Computed values

- InAl2As2Sb (Pm, no. 6), using the GaAl2As2Sb cell parameters: HSE06 hybrid DFT theoretical band gap 0.98 eV
- MnPt5 (Cmmm, no. 65): r2SCAN meta-GGA formation energy -0.36 eV/atom
- Ba2ErPO6 (Fm-3m, no. 225), +1.6% axial strain in the [110] direction: r2SCAN meta-GGA volume 12.9 Å³/atom
- TiIrCoGe (I-4m2): HSE06 hybrid DFT lowest optical phonon at the zone centre (negative if imaginary) 129.6 cm⁻¹
- rock-salt MgSe (Fm-3m), +2.4% uniaxial strain along [001]: r2SCAN meta-GGA density 4.150 g/cm³, mean distance to the nearest neighbour 2.718 Å, shortest distance from Mg to its first shell of neighbours 2.718 Å, longest distance from Mg to its first shell of neighbours 2.797 Å, mean transverse strain -0.518 % [expt.: unstrained MgSe (rock salt, Fm-3m): density 4.2 g/cm³]
- Sn2Mo2SSe7 (P3m1, no. 156): rev-vdW-DF2 (remark: doubtful: it includes the strain energy of another functional's geometry) formation energy -0.30 eV/atom
- CaCoOS (Cmc21, no. 36): SevenNet-l3i5 (machine-learned potential) volume 16.9 Å³/atom
- HfSn5Se12 (C2, no. 5): HSE06 hybrid DFT (remark: doubtful: it includes the strain energy of another functional's geometry) energy of mixing from SnSe2 and HfSe2 in the Fdd2 structure 49.90 meV/atom
- CdHgZn3S3Te2 (Cm, no. 8): HSE06 hybrid DFT theoretical band gap 1.16 eV
- HfAuZn (P-6m2, no. 187): r2SCAN meta-GGA density of states within about 0.2 eV of the Fermi level 0.618 states/eV per atom, mean Fermi velocity 5.399 10⁵ m/s, Drude plasma energy (mean over directions) 5.582 eV, Drude plasma energy (in the basal plane) 4.289 eV, Drude plasma energy (along c) 7.529 eV, resistivity times mean free path, ρλ (mean over directions) 9.637 10⁻¹⁶ Ω m²
- SrSnO3 (Pm-3m), at 10 GPa: DFT (PBEsol) volume 12.6 Å³/atom [expt.: SrSnO3 (Pnma) at ambient pressure: volume 13.13 Å³/atom (diffraction)]
- zinc-blende cadmium monosulfide, (110) plane strained biaxially by -0.5%: DFT (PBEsol) theoretical band gap 1.00 eV [expt.: unstrained CdS (sphalerite, F-43m): band gap 2.42 eV (298 K)]
- SnHfGe2O7 (C2, no. 5): DFT (PBEsol) volume 13.6 Å³/atom
- BaPt2Al2 (I4/mmm), on the lattice of BaPt2Zn2: DFT (PBEsol) density of states within about 0.2 eV of the Fermi level 0.539 states/eV per atom, Drude plasma energy (mean over directions) 5.330 eV, Drude plasma energy (in the basal plane) 5.776 eV, Drude plasma energy (along c) 4.301 eV, resistivity times mean free path, ρλ (mean over directions) 11.71 10⁻¹⁶ Ω m², resistivity times mean free path, ρλ (in the basal plane) 9.914 10⁻¹⁶ Ω m²
- Sr2AuAs (R-3m, no. 166): vdW-DF3-opt1 (remark: without LO-TO splitting) highest zone-center phonon 152 cm-1
- WPd2 (Immm, no. 71), (001) plane strained biaxially by +3%: optB88-vdW lowest optical phonon at the zone centre (negative if imaginary) 92.37 cm⁻¹
- In4AlN4As (Imm2, no. 44): DFT (PBEsol) bulk modulus 118 GPa
- Fe2Se3 (R-3c): DFT-LDA (remark: doubtful: it includes the strain energy of another functional's geometry) formation energy -0.40 eV/atom
- GaAl2P3 (P3m1), at 1 GPa: GFN1-xTB (tight binding) volume 21.4 Å³/atom
- Hf4Al2SiGe3 (Cm): DFT (PBEsol) density of states within about 0.4 eV of the Fermi level 0.388 states/eV per atom, highest zone-centre vibration of the computed cell 407.5 cm⁻¹, energy of mixing from Hf2AlSi2 and Hf2AlGe2 in the Immm structure 3.568 meV/atom
- CdHg3Se2STe (Cm, no. 8): HSE12 theoretical smallest direct gap 0.495 eV
- SnBeSeTe (P63mc): r2SCAN+rVV10 formation energy -0.37 eV/atom
- RbK2TlCl4 (P2/m, no. 10): HSE06 hybrid DFT bulk modulus 17 GPa
- BaIn2PbO6 (R-3, no. 148): r2SCAN+rVV10 electron effective mass 0.36 m_e
- LiTiPdAl (F-43m, no. 216): AM05 formation energy -0.56 eV/atom
- Mg3TaIr4 (P4/mmm, no. 123): DFT (PBEsol) formation energy -0.49 eV/atom
- scheelite-type hafnium germanate, (001) plane strained biaxially by -1.2%: DFT (PBEsol) theoretical band gap 4.33 eV
- TaPtGa (P63/mmc, no. 194): r2SCAN meta-GGA (remark: without LO-TO splitting) highest zone-center phonon 236 cm-1
- Nb2Ru3In (P4/mmm, no. 123): r2SCAN meta-GGA volume 16.0 Å³/atom
- HfTaVC2 (C2): r2SCAN meta-GGA volume 13.0 Å³/atom
- Si5C (Imm2, no. 44), at 4.5 GPa: PET-OMAD-S (machine-learned potential) volume 15.6 Å³/atom
- PdNiGaAl (P4mm): MS0 formation energy -0.69 eV/atom